At the PBE0 level, Ba$_2$Sc$_2$B$_4$O$_{11}$ in P-1, #2 shows a volume per atom of 12.4 Å³/atom. When Ba2Sc2B4O11 (C2/c) is measured, the volume is 12.30 Å³/atom (diffraction).
At the r²SCAN+rVV10 level, a (110)-oriented Sn$_4$TeSe$_3$ surface in P2$_1$3, #198 shows a surface energy per unit area of 0.36 J/m^2.
At the DFT-r2SCAN level, a (112)-oriented Nb$_3$B$_4$ surface in Immm, #71 shows a work function Φ of 4.30 eV. When Nb3B4 (Immm) is measured, the work function is 3.89 eV (298 K).
At the DFT-r2SCAN level, Cu2Al3 in P-3m1 shows a B$_0$ of 118 GPa.